{"compound": "cubic Laves phase GdRh2", "method": "HSE06+D3", "lattice constant a [Å]": 7.388, "experiment": "a = 7.47 Å (MgCu2 type, Rh-rich sample)"}
{"compound": "AgBiP2S6", "space_group": "P-1", "method": "PBEsol", "lattice constant a [Å]": 6.347, "lattice constant b [Å]": 7.188, "lattice constant c [Å]": 9.639, "cell angle α [degrees]": 93.33, "cell angle β [degrees]": 90.58, "cell angle γ [degrees]": 96.72, "experiment": "a = 6.383, b = 7.144, c = 9.537 Å (single crystal, 298 K, single-crystal X-ray diffraction, on the paper's own axes)"}
{"compound": "FeSi-type osmium monosilicide", "method": "r²SCAN0", "lattice constant a [Å]": 4.720, "experiment": "a = 4.729 Å (cubic FeSi type, 300 K)"}
{"compound": "Fe2BP3O12", "space_group": "P63/m", "method": "vdW-DF-cx", "lattice constant a [Å]": 8.017, "lattice constant c [Å]": 7.451, "experiment": "a = 8.031, c = 7.409 Å (293 K, diffraction)"}
{"compound": "alpha-Mg3Bi2", "space_group": "P-3m1", "method": "revTPSS", "lattice constant a [Å]": 4.674, "lattice constant c [Å]": 7.346, "experiment": "a = 4.675, c = 7.416 Å (La2O3 type, low-temperature alpha form)"}
{"compound": "GdNi", "space_group": "Cmcm", "method": "r²SCAN+D4", "lattice constant a [Å]": 3.755, "lattice constant b [Å]": 10.307, "lattice constant c [Å]": 4.162, "experiment": "a = 3.764, b = 10.329, c = 4.242 Å (diffraction, on the paper's own axes)"}
{"compound": "YVO4", "space_group": "I41/amd", "method": "HSE06+D3", "lattice constant a [Å]": 7.063, "lattice constant c [Å]": 6.234, "experiment": "a = 7.123, c = 6.292 Å (zircon type)"}
{"compound": "C15 HfCo2", "space_group": "Fd-3m", "method": "LDA", "lattice constant a [Å]": 6.700, "experiment": "a = 6.918 Å (C15 Cu2Mg type)"}
{"compound": "GdPt", "space_group": "Pnma", "method": "vdW-DF3-opt2", "lattice constant a [Å]": 7.109, "lattice constant b [Å]": 4.493, "lattice constant c [Å]": 5.600, "experiment": "a = 7.088, b = 4.499, c = 5.591 Å (polycrystal, diffraction, on the paper's own axes)"}
{"compound": "Ta2AlC MAX phase", "method": "HSEsol", "lattice constant a [Å]": 3.064, "lattice constant c [Å]": 13.791, "experiment": "a = 3.07, c = 13.8 Å (MAX phase)"}
{"compound": "M-type hexaferrite SrM", "method": "PBEsol", "lattice constant a [Å]": 5.574, "lattice constant c [Å]": 21.884, "experiment": "a = 5.864, c = 23.03 Å (M-type hexagonal ferrite)"}
{"compound": "higher manganese silicide Mn15Si26", "method": "vdW-DF3-opt2", "lattice constant a [Å]": 5.472, "lattice constant c [Å]": 64.905, "experiment": "a = 5.531 Å (298 K)"}
{"compound": "PbTaSe2", "space_group": "P-6m2", "method": "BEEF-vdW", "lattice constant a [Å]": 3.497, "lattice constant c [Å]": 9.569, "experiment": "a = 3.45, c = 9.35 Å (alpha phase, hexagonal, X-ray diffraction)"}
{"compound": "spessartine garnet Mn3Al2Si3O12", "method": "r²SCAN", "lattice constant a [Å]": 11.609, "experiment": "a = 11.62 Å (spessartine)"}
{"compound": "K2Cd(CN)4", "space_group": "Fd-3m", "method": "AM05", "lattice constant a [Å]": 12.992, "experiment": "a = 12.87 Å (H1_1 (spinel type), diffraction)"}
{"compound": "hexagonal perovskite Ba5Nb4O15", "method": "vdW-DF3-opt2", "lattice constant a [Å]": 5.797, "lattice constant c [Å]": 11.769, "experiment": "a = 5.788, c = 11.778 Å (5H)"}